Computed values

* Mg2CoH6 (space group Fm-3m): r2SCAN volume 7.1 Å³/atom
* NiPt₅Cu (space group Amm2): r2SCAN volume 14.2 Å³/atom
* Os4RhIr4 (space group I4/mmm): PBE volume 14.4 Å³/atom
* Eu₂GaGe₃ (space group P-3m1): r2SCAN volume 23.5 Å³/atom
* Pt₄Zn₅Ga₃ (space group P-43m): r2SCAN volume 17.2 Å³/atom
* Ba₂H₃PO₃(HPO₃)₂ (space group P1), no spin: r2SCAN volume 13.8 Å³/atom
* NiBi₂ (space group P2₁/m): r2SCAN+rVV10 volume 24.5 Å³/atom
* Si₂H₃ (space group Cmce): PBE volume 17.7 Å³/atom
* MgCl₂ (space group R-3m), no spin: PBE volume 26.5 Å³/atom; vs experimental value: MgCl2 (P-3m1): volume = 22.68 Å³/atom (diffraction)
* Mg₃Fe₃O₈ (space group R-3m): r2SCAN+U volume 10.4 Å³/atom
* ScBr₂F (space group Immm): r2SCAN+rVV10 volume 24.5 Å³/atom
* Sc₄CSb₂ (space group I4/mmm), no spin: r2SCAN volume 20.9 Å³/atom
* CsAg₃O₂ (space group P-3m1): r2SCAN volume 25.3 Å³/atom
* CsMnCl3 (space group R-3m): r2SCAN volume 27.9 Å³/atom; vs experimental value: volume = 27.94 Å³/atom (diffraction)
* K₃NaCu₂As₂ (space group Pmm2): r2SCAN volume 26.2 Å³/atom
* Li2MnS3 (space group C2/m): r2SCAN+rVV10 volume 15.6 Å³/atom